First-principles data

compound  space group  case  functional  remark  result  expt.
Li2TlAsS4  I-42m  -  GGA-PBEsol  -  calculated direct gap E_g,dir 1.304 eV  -
tetragonal ScTiS (scandium titanium sulfide)  P4/nmm  -  WC  doubtful: it includes the strain energy of another functional's geometry  formation energy from the elements -1.30 eV atom⁻¹  -
Pb3MgSe4  R-3m  -  r²SCAN  -  min. optical phonon freq. at Γ (imag. as negative) 37.45 cm⁻¹  -
rhombohedral dibismuth tritelluride  -  uniaxially strained by +3% along [11-20]  r²SCAN+rVV10  -  strain energy 4.676 meV per atom; stress along the uniaxial loading direction (positive for tension) 1.417 GPa  -
orthorhombic Ga3AsBi2  Cmc21  -  GGA-PBEsol  -  formation energy from the elements -0.02 eV atom⁻¹  -
trigonal GaAlPBi  P3m1  -  PET-OMat-S (machine-learned potential)  -  formation energy from the elements -0.13 eV atom⁻¹  -
MnAu2  Immm  -  HSE  -  calculated bandgap 0.00 eV  -
orthorhombic calcium indium sulfide (CaIn2S4)  Cccm  -  r²SCAN+D3(BJ)-ATM  -  average volume per atom 24.0 Å³/atom  CaIn2S4 (Fd-3m): volume = 22.33 Å³/atom (diffraction)
trigonal Eu2O2Se  P-3m1  uniaxially strained by -2% along [11-20]  r²SCAN  -  min. optical phonon freq. at Γ (imag. as negative) 98.04 cm⁻¹  -
Be2CdHgTe4  I-4  -  r²SCAN  -  directionally averaged hole effective mass (harmonic mean) 0.325 mₑ  -
orthorhombic HfSi2GeO8  Immm  -  GGA-PBEsol  -  B_0 251 GPa  -
Cu3Ni3Sn2  Fmmm  +3% biaxial strain in the (100) plane  HISS+SOC  doubtful: it relaxed to a cell whose proportions differ from the given one's by over 8%  calculated bandgap 0.00 eV  -
RbNa2H3  Immm  -  r²SCAN+D3(BJ)  -  directionally averaged hole effective mass (harmonic mean) 1.720 mₑ  -
orthorhombic ordered ZrNbAl0.75Ga0.25  Amm2  -  PET-MAD-S 1.6 (machine-learned potential)  doubtful: the cell and its end members may not have kept one structure  ΔH_mix relative to ZrNbGa (I4/mmm) and ZrNbAl (I4/mmm) -1.509 meV per atom  -
monoclinic In4Al2NSb3As2  Pm  -  mBEEF  doubtful: it includes the strain energy of another functional's geometry  ΔH_mix relative to In4Al2NSb5 (Pm) and In4Al2NAs5 (Pm) 2.095 meV per atom  -
tetragonal Ru-Co-Al compound RuCo3Al4  P4/mmm  -  MACE-MPA-0 (machine-learned potential)  -  formation energy from the elements -0.61 eV atom⁻¹  -
trigonal ordered Sn1.5Si1.5C  P3m1  -  r²SCAN+rVV10  -  calculated bandgap 0.00 eV  -
orthorhombic In4NP3  Amm2  -  GFN1-xTB (tight binding)  -  min. optical phonon freq. at Γ (imag. as negative) 39.87 cm⁻¹  -
tetragonal ordered Ba0.25Sr0.75SnO3  P4/mmm  -  MACE-MPA-0 (machine-learned potential)  -  min. optical phonon freq. at Γ (imag. as negative) 43.77 cm⁻¹  -
ilmenite-type zinc metagermanate  -  (11-20)-plane biaxial strain: -1.5%  WC  -  calculated direct gap E_g,dir 2.655 eV  -
LaZnGa2Al4  P4/mmm  -  GGA-PBEsol  -  B_0 77 GPa  -
D022 TaNi3  I4/mmm  -2.4% biaxial strain in the (100) plane  r²SCAN  -  min. optical phonon freq. at Γ (imag. as negative) 176.4 cm⁻¹  -
monoclinic PbN3Cl  P21/m  uniaxially strained by +1.6% along [001]  GGA-PBEsol  -  min. optical phonon freq. at Γ (imag. as negative) 33.26 cm⁻¹; orientationally averaged electronic relative permittivity ε_r,∞ 5.460; static refractive index n(0) averaged over directions 2.337  -
tetragonal LaRh2GaGe (lanthanum rhodium gallium germanide)  I4mm  -  GGA-PBEsol  -  min. optical phonon freq. at Γ (imag. as negative) 109.7 cm⁻¹; ab-plane electron-phonon resistivity at 300 K 41.31 uOhm cm; phonon-limited resistivity along the c axis at 300 K 12.46 uOhm cm; total EPC strength λ 0.401; electron MFP at 300 K 7.099 nm  -